First-principles data

At the hybrid DFT (HSE06) level, a Cd dopant on an In site (site 2 of 4) in ordered In0.5Al0.5P0.375As0.625 in Cm (on 1 of 8 sublattice sites) shows a theoretical gap between filled and empty levels of 0.000 eV. At the DFT (LDA) level, Sc5NiAg4(110) surface in P4/mmm (d_slab = 9.3 Å) shows a theoretical band gap of 0.00 eV. According to HSE12s, a Cl dopant on a Se site (site 1 of 3) in Ta5Se8 in C2/m (on 1 of 16 sublattice sites) has a density of states within about 0.4 eV of the Fermi level of 0.371 states/eV per atom. According to HSE12s, La2RhSn4(110) surface in Amm2 (d_slab = 8.1 Å) (remark: doubtful: it includes the strain energy of another functional's geometry) has a surface energy of 1.01 J/m². According to DFT (r2SCAN), an As dopant on an O site (site 4 of 5) in Sr2Ta2O7 in Cmcm (on 1 of 28 sublattice sites) has a theoretical widest gap near the Fermi level of 1.053 eV and a theoretical gap between filled and empty levels of 0.969 eV. Experimentally, undoped Sr2Ta2O7 (Cmcm) has a band gap of 4.6 eV. According to DFT (r2SCAN), the (100) surface of Fe2Ir in C2/m (12.5 Å film) has a magnetic moment of 2.28 μB per atom. At the DFT (LDA) level, MgHg2SSe2(110) surface in Cmc21 (d_slab = 12.6 Å) shows an electron affinity of 4.83 eV. At the DFT (PBEsol) level, a Zr dopant on an Al site in cubic AlN in F-43m (on 1 of 27 sublattice sites) shows a substitution energy of 1.99 eV.